First-principles data

Within WC, LaAlRu [Imma, orthorhombic] (+2.25% biaxial strain in the (001) plane) is found to have a mean density of states in a window of roughly ±0.2 eV centred on EF of 0.634 states/eV per atom.
MgO (+2% uniaxial strain along [111]) was studied in PBEsol+D3, where its direction-averaged hole mass mh (harmonic mean) equals 0.853 m0.
A sheet of BN (+1% biaxial strain in its plane) was studied in PBE, where its CBM depth below vacuum equals 1.27 eV.
Within EAM (force field), Pd₂Pt₃Ni₃ [Pmmm, orthorhombic] is found to have an arithmetic mean of the Voigt and Reuss shear moduli of 60.96 GPa and a VRH-averaged elastic modulus E of 167.3 GPa.
ordered Mg₀.₂Zn₀.₈O [C2/m, monoclinic] (-0.5% biaxial strain in the (001) plane) was studied in PBEsol (remark: doubtful), where its direction-averaged hole mass mh (harmonic mean) equals 0.872 m0.
Within r²SCAN, CsMnTlO₃ [Cmcm, orthorhombic] is found to have a magnetization M of 0.00 μB per atom.
Within PBEsol, vacancy-ordered double perovskite K₂OsBr₆ is found to have a formation enthalpy of -1.02 eV per atom.
InN was studied in PBEsol (remark: without LO-TO splitting), where its top zone-centre optical mode equals 560 cm⁻¹. In experiments on InN (F-43m), the highest zone-centre phonon is 457 cm⁻¹ (film, Raman scattering).
Within PET-OMat-S (machine-learned potential), Sn₅Si₆ [C2/c, monoclinic] (at 8 GPa) is found to have a V/N of 20.0 Å³ per atom.
Within PBEsol, Li2AgHF2 [P-3m1] (-1.5% biaxial strain in the (0001) plane) is found to have a unit-cell parameter a of 2.862 Å, a c of 8.208 Å, a ρ of 4.585 g/cm3, a nearest-neighbor distance averaged over all atoms of 2.067 Å, a shortest bond length from H to its first coordination sphere of 2.035 Å and a distance from hydrogen to the furthest atom in its first coordination sphere of 2.035 Å.
CuCo₂InO₄ [C2/m, monoclinic] (+1% biaxial strain in the (001) plane) was studied in PBEsol, where its unit-cell parameter a equals 12.48 Å, its lattice constant b equals 2.871 Å, its c equals 4.842 Å, its ρ equals 6.956 g/cm3, its nearest-neighbor distance averaged over all atoms equals 1.949 Å and its shortest bond length from Cu to its first coordination sphere equals 2.072 Å.
Hf₃SnS₈ [P2/m, monoclinic] was studied in GLLB-SC, where its direction-averaged hole mass mh (harmonic mean) equals 0.715 m0.
Within PBE, PbSnHgS₃ [I4mm, tetragonal] (remark: doubtful: it includes the strain energy of another functional's geometry) is found to have a formation enthalpy of -0.30 eV per atom.
NbTi2C2Si [P-6m2] was studied in PET-OMat-S (machine-learned potential) (remark: without LO-TO splitting), where its top zone-centre optical mode equals 659 cm⁻¹.
double perovskite Cs₂NaBiI₆ (+1.5% biaxial strain in the (111) plane, other dimensions held) was studied in PBE (remark: doubtful), where its electron band mass equals 0.34 m0.
Ruddlesden-Popper Sr₃Mo₂O₇ [I4/mmm, tetragonal] (+2% biaxial strain in the (001) plane) was studied in RPBE, where its mean density of states in a window of roughly ±0.4 eV centred on EF equals 0.379 states/eV per atom and its average of the two in-plane principal stresses (tension taken as positive) equals 4.907 GPa.
Within LDA+U, AgCrSSe [R3m, rhombohedral] (+1.5% uniaxial strain along [0001]) is found to have a largest atomic spin magnetic moment of 3.219 μB.
anatase-type ZrO2 [I41/amd] (+2% biaxial strain in the (001) plane) was studied in PBEsol (remark: without LO-TO splitting), where its top zone-centre optical mode equals 568 cm⁻¹. In experiments on unstrained ZrO2 (monoclinic, P21/c), the highest zone-centre phonon is 757 cm⁻¹ (highest Raman-active mode, Raman spectroscopy).
ordered CuTe₀.₅Se₀.₅ [P-6m2, hexagonal] was studied in revTPSS, where its mean density of states in a window of roughly ±0.2 eV centred on EF equals 0.570 states/eV per atom and its mean Fermi speed equals 6.167 10⁵ m/s.
NbMoTe4 [P-6m2] (+3.6% biaxial strain in the (0001) plane) was studied in rev-vdW-DF2, where its mean density of states in a window of roughly ±0.2 eV centred on EF equals 0.538 states/eV per atom and its average of the two in-plane principal stresses (tension taken as positive) equals 4.498 GPa.
Within PBE, Hf2ZrNbO8 [P-4m2] (remark: doubtful) is found to have a mean density of states in a window of roughly ±0.4 eV centred on EF of 0.262 states/eV per atom.
ordered W₀.₂₅Mo₀.₇₅O₃ [Pm, monoclinic] (+3% biaxial strain in the (001) plane) was studied in rev-vdW-DF2, where its V/N equals 13.0 Å³ per atom.
Within r²SCAN+D3(BJ), tetragonal GeS2 [I-42d] is found to have a calculated band-gap energy of 2.55 eV. Measurements on GeS2 (phase not stated) find a band gap of 3.4 eV.
Within rev-vdW-DF2, LaPd2P2 [I4/mmm] (+1.2% biaxial strain in the (001) plane) is found to have a mean density of states in a window of roughly ±0.2 eV centred on EF of 0.296 states/eV per atom.